{"formula": "CoP2O6 (cobalt metaphosphate)", "sg": "No. 162", "xc": "TPSSh", "remark": "not the ground state", "calculated band gap [eV]": 3.2}
{"formula": "BaSe3", "sg": "C2/m", "xc": "optB86b-vdW", "volume [Å³/atom]": 29, "lab value": "BaSe3 (P-421m): volume 28.15 Å³/atom (diffraction)"}
{"formula": "Al2 As1 Ga1 Sb2", "sg": "No. 156", "xc": "r2SCAN", "volume [Å³/atom]": 27}
{"formula": "Cd4 S1 Se2 Te3 Zn2", "sg": "No. 1", "case": "-1% biaxial strain parallel to (100)", "xc": "HSE06", "lattice constant a [Å]": 7.143, "lattice constant b [Å]": 7.453, "lattice constant c [Å]": 7.455, "density [g/cm³]": 5.543, "mean distance to the nearest neighbour [Å]": 2.531, "shortest distance from Zn to its first shell of neighbours [Å]": 2.360}
{"formula": "As1 K1 Li1 Na1", "sg": "No. 160", "xc": "MACE-MPA-0 (machine-learned potential)", "formation energy [eV/atom]": -0.4}
{"formula": "VCr3SeS5", "sg": "P1", "xc": "GW (G₀W₀@r2SCAN)", "remark": "not the ground state", "calculated band gap [eV]": 1.0}
{"formula": "B1 P1 Si2", "sg": "No. 122", "case": "at p = 6 GPa", "xc": "vdW-DF3-opt1", "calculated smallest direct gap [eV]": 0.252}
{"formula": "ScAgGa", "sg": "P-6m2", "xc": "HSE06", "remark": "without LO-TO splitting", "highest zone-center phonon frequency [cm-1]": 210}
{"formula": "Al1 In1 K2 O4", "sg": "No. 10", "case": "with the lattice vectors of K2ScInO4", "xc": "r2SCAN+D3(BJ)", "lowest optical phonon at the zone centre (negative if imaginary) [cm⁻¹]": -60.21, "mean electronic relative permittivity": 3.407, "long-wavelength refractive index (mean over directions)": 1.846}
{"formula": "Ba2 Pb1 S1 Se3 Sn1", "sg": "No. 6", "xc": "optPBE-vdW", "remark": "doubtful", "hole mass (harmonic mean over directions) [m_e]": 0.449}
{"formula": "Cd1 Ir1 Ni1 Pb1", "sg": "No. 216", "xc": "HSE06", "calculated band gap [eV]": 0.0}
{"formula": "Au4Ag", "sg": "I4/mmm", "xc": "LDA", "density of states within about 0.2 eV of the Fermi level [states/eV per atom]": 0.309}
{"formula": "La1 Li1 Te2", "sg": "No. 164", "xc": "PET-OMat-S (machine-learned potential)", "bulk modulus [GPa]": 28}
{"formula": "B1 Hf3 N1", "sg": "No. 160", "xc": "r2SCAN", "density [g/cm³]": 12.32, "mean distance to the nearest neighbour [Å]": 2.288, "lattice constant a [Å]": 3.309, "lattice constant c [Å]": 23.89, "mean distance from the B site to its 6 nearest neighbours [Å]": 2.331}
{"formula": "Pb3 S8 Sn1", "sg": "No. 148", "xc": "HSE06", "formation energy [eV/atom]": -0.3}
{"formula": "SnSi3", "sg": "Cmcm", "xc": "WC", "volume [Å³/atom]": 23}
{"formula": "ordered Ba0.5Sr0.5O2", "sg": "No. 65", "xc": "LDA", "lowest optical phonon at the zone centre (negative if imaginary) [cm⁻¹]": -121.4, "mean electronic relative permittivity": 3.576, "long-wavelength refractive index (mean over directions)": 1.891}
{"formula": "Ca2 La1 Ni1", "sg": "No. 99", "xc": "r2SCAN", "volume [Å³/atom]": 31}
{"formula": "Ga1 In1 O6 Sc2", "sg": "No. 164", "case": "at p = 3 GPa", "xc": "GW (G₀W₀@PBEsol)", "calculated band gap [eV]": 3.7}
{"formula": "Ge1 Zr2", "sg": "No. 140", "xc": "HSE06", "volume [Å³/atom]": 20}
{"formula": "C2 Sc2 Ti1", "sg": "No. 15", "xc": "MACE-MPA-0 (machine-learned potential)", "formation energy [eV/atom]": -0.6}
{"formula": "Cu1 Ga3 Mg3 Pd2", "sg": "No. 189", "xc": "PBEsol", "lowest optical phonon at the zone centre (negative if imaginary) [cm⁻¹]": 99.42, "resistivity from phonons at 300 K (in the basal plane) [μΩ cm]": 14.78, "resistivity from phonons at 300 K (along c) [μΩ cm]": 15.80, "electron-phonon coupling constant λ": 0.450, "electrons' mean free path at 300 K [nm]": 9.217}
{"formula": "Hf3S3Se2Te", "sg": "P3m1", "xc": "HSE06", "remark": "doubtful: it includes the strain energy of another functional's geometry", "formation energy [eV/atom]": -1.5}
{"formula": "KRb3Pd2H4", "sg": "Amm2", "xc": "LDA", "remark": "doubtful: it includes the strain energy of another functional's geometry", "energy of mixing from Rb2PdH2 and K2PdH2 in the I4/mmm structure [meV/atom]": 3.956}